First-principles data

Calculations on InP with r2SCAN+D4 yield a GH of 34.90 GPa, an isotropic Young's modulus in the Voigt–Reuss–Hill (VRH) scheme of 89.55 GPa, a second-order elastic constant C11 of 98.47 GPa, a second-order elastic constant C12 of 53.87 GPa and a second-order elastic constant C44 of 47.13 GPa. Measurements on it find a shear modulus of 34.3 GPa (isotropic average of measured elastic constants), a Young's modulus of 93.8 GPa (zincblende, isotropic polycrystal average), a C11 of 102.2 GPa (zinc blende, 300 K), a C12 of 56 GPa and a C44 of 46 GPa (cubic ZnS structure).
With SevenNet-0 (machine-learned potential), we obtain for tetragonal CaTa2O6 [#136] a GH of 70.32 GPa, an isotropic Young's modulus in the Voigt–Reuss–Hill (VRH) scheme of 185.6 GPa, a second-order elastic constant C11 of 226.1 GPa, a second-order elastic constant C12 of 149.9 GPa, a second-order elastic constant C13 of 115.1 GPa and a second-order elastic constant C33 of 344.0 GPa.
With MACE-MPA-0 (machine-learned potential), we obtain for orthorhombic Zr2Ni2GeSi [#31] a GH of 80.37 GPa, an isotropic Young's modulus in the Voigt–Reuss–Hill (VRH) scheme of 205.5 GPa, a VRH Poisson's ratio of 0.278, a longitudinal wave velocity of the polycrystalline aggregate of 6.054 km/s, a vt (polycrystal) of 3.356 km/s and a Debye temperature (elastic) of 446.1 K.
Calculations on rhombohedral AgAlSSe [#160] with revPBE+D3(BJ) (remark: doubtful) yield a GH of 7.81 GPa, an isotropic Young's modulus in the Voigt–Reuss–Hill (VRH) scheme of 22.42 GPa, a second-order elastic constant C11 of 68.43 GPa, a second-order elastic constant C12 of 50.04 GPa, a second-order elastic constant C13 of 52.04 GPa and a second-order elastic constant C33 of 87.73 GPa.
With MACE-MPA-0 (machine-learned potential), we obtain for RuCu [P3m1] a GH of 82.97 GPa, an isotropic Young's modulus in the Voigt–Reuss–Hill (VRH) scheme of 218.8 GPa, a second-order elastic constant C11 of 343.2 GPa, a second-order elastic constant C12 of 170.2 GPa, a second-order elastic constant C13 of 123.4 GPa and a second-order elastic constant C33 of 302.2 GPa.
With optB88-vdW, we obtain for rhombohedral SiGe [#166] (on the lattice of SiSn) a GH of 33.32 GPa, an isotropic Young's modulus in the Voigt–Reuss–Hill (VRH) scheme of 57.83 GPa, a second-order elastic constant C11 of 60.85 GPa, a second-order elastic constant C12 of -6.69 GPa, a second-order elastic constant C13 of -8.38 GPa and a second-order elastic constant C33 of 62.41 GPa.
Calculations on monoclinic SnGe3Si2N8 [#6] with MACE-MPA-0 (machine-learned potential) yield a GH of 68.45 GPa, an isotropic Young's modulus in the Voigt–Reuss–Hill (VRH) scheme of 178.3 GPa, a VRH Poisson's ratio of 0.303, a hardness (Vickers, empirical estimate) of 10.34 GPa, a longitudinal wave velocity of the polycrystalline aggregate of 7.116 km/s and a vt (polycrystal) of 3.786 km/s.
With DFT-PBE, we obtain for lonsdaleite Ge a GH of 43.37 GPa, an isotropic Young's modulus in the Voigt–Reuss–Hill (VRH) scheme of 104.9 GPa, a second-order elastic constant C11 of 123.1 GPa, a second-order elastic constant C12 of 29.74 GPa, a second-order elastic constant C13 of 23.90 GPa and a second-order elastic constant C33 of 141.9 GPa. In the lab, Ge (Fd-3m) shows a shear modulus of 54.8 GPa and a Young's modulus of 133 GPa (single crystal, 298 K, whisker, along its axis).
Calculations on rhombohedral LiVTe2 [#166] with PET-OMat-S (machine-learned potential) yield a GH of 13.47 GPa, an isotropic Young's modulus in the Voigt–Reuss–Hill (VRH) scheme of 35.58 GPa, a second-order elastic constant C11 of 56.39 GPa, a second-order elastic constant C12 of 23.58 GPa, a second-order elastic constant C13 of 23.88 GPa and a second-order elastic constant C33 of 43.81 GPa.
Calculations on Cd6ZnS7 [I-4m2] with PET-OMat-S+D3(BJ) (machine-learned potential) yield a GH of 18.11 GPa, an isotropic Young's modulus in the Voigt–Reuss–Hill (VRH) scheme of 49.42 GPa, a second-order elastic constant C11 of 90.37 GPa, a second-order elastic constant C12 of 36.99 GPa, a second-order elastic constant C13 of 54.34 GPa and a second-order elastic constant C33 of 74.86 GPa.
With PET-OMat-S (machine-learned potential), we obtain for hexagonal Nb2RuCo3 [#194] a GH of 86.49 GPa, an isotropic Young's modulus in the Voigt–Reuss–Hill (VRH) scheme of 229.3 GPa, a second-order elastic constant C11 of 360.1 GPa, a second-order elastic constant C12 of 137.7 GPa, a second-order elastic constant C13 of 163.4 GPa and a second-order elastic constant C33 of 319.1 GPa.
With SevenNet-0 (machine-learned potential), we obtain for tetragonal Pd2Co3 [#139] a GH of 62.39 GPa, an isotropic Young's modulus in the Voigt–Reuss–Hill (VRH) scheme of 166.2 GPa, a second-order elastic constant C11 of 256.4 GPa, a second-order elastic constant C12 of 98.25 GPa, a second-order elastic constant C13 of 149.8 GPa and a second-order elastic constant C33 of 179.5 GPa.